DFT results

[r2SCAN] Li3PdH3 (No. 123): volume = 9.4 Å³ per atom
[r2SCAN+rVV10] NaBiO2 (C2/c): computed least direct gap = 1.40 eV
[r2SCAN] Pd4ZnAl3 (No. 146): share of sunlight that a flat surface absorbs = 37 %, plasmonic quality −ε1/ε2 at 633 nm = 0.32, reflectance at 633 nm = 57 %, transmittance of daylight through a film 10 nm thick = 35 %, contrast of the reflectance between polarisations at 633 nm = 1 points
[r2SCAN+rVV10] K4Ag2O (No. 139): net moment = 0.00 μB per atom
[r2SCAN+D4] ZrTiTe4 (P2/m): density = 6.08 g/cm³, energy above competing phases = 15 meV/atom, states at Fermi level = 0.32 per eV per atom
[r2SCAN] potassium zirconate (No. 63): density-of-states mass of the electrons = 0.54 mₑ, electron mass in the lightest direction = 0.53 mₑ, electron mass in the heaviest direction = 0.55 mₑ, electrons' distance to the next band at their edge = 1.04 eV, density-of-states mass of the holes = 3.71 mₑ, hole mass in the lightest direction = 1.30 mₑ
[r2SCAN] K3Ag3N2 (No. 166): density = 4.53 g/cm³, energy above competing phases = 273 meV/atom, cohesive energy = 2.38 eV/atom
[r2SCAN] chalcopyrite lithium gallium telluride: electronic permittivity by r2SCAN = 6.63
[r2SCAN] KHf3P4 (No. 166): volume = 21.2 Å³ per atom
[PBEsol] BaAlO(BO3) (P3): density = 4.10 g/cm³
[r2SCAN] KFeSe2 (I-4m2): largest atomic moment = 3.47 μB, magnetisation = 0.00 T, lead of parallel spins over the best other order = -418 meV per magnetic atom [experiment: KFeSe2 (C2/c): ordered moment = 3 μB (powder, for Fe, neutron diffraction)]
[r2SCAN+rVV10 with independent particles and HSE06's gap] TcF7 (Aea2): electronic permittivity by independent particles = 3.53, Abbe number = 15.6, spread of the onset of absorption between polarisations = 0.01 eV, limiting solar efficiency of a film 500 nm thick = 1.9 %, absorption coefficient at 589 nm = 0.00 per μm
[r2SCAN+rVV10] Co3NbO6 (No. 146): density = 6.12 g/cm³, cohesive energy = 5.67 eV/atom
[r2SCAN, of the electrons alone] BaI2 (P-62m): birefringence = 0.031, refractive index = 2.035
[HSE06] AlSbO4 (P2/c): volume = 9.9 Å³ per atom
[HSE06] K2Mg(SeO3)2 (No. 166): computed band gap = 6.08 eV